compound	space group	functional	remark	highest phonon wavenumber at q = 0 (without LO–TO splitting) [cm^-1]	expt.
potassium lead chloride	P2_1/c, #14	r2SCAN+rVV10	it relaxed far from the starting structure; without LO-TO splitting	221	-
fluorite ceric oxide	-	vdW-DF2	without LO-TO splitting	406	highest zone-centre phonon 464 cm⁻¹ (cubic fluorite, ceramic, 300 K, Raman scattering)
3C-SiC	F-43m	r2SCAN+rVV10	without LO-TO splitting	801	highest zone-centre phonon 797.5 cm⁻¹ (3C (zinc blende), 292 K, FTIR reflectance)
zinc blende gallium(III) antimonide	-	optB86b-vdW	without LO-TO splitting	214	highest zone-centre phonon 225.6 cm⁻¹ (zinc blende, Raman scattering)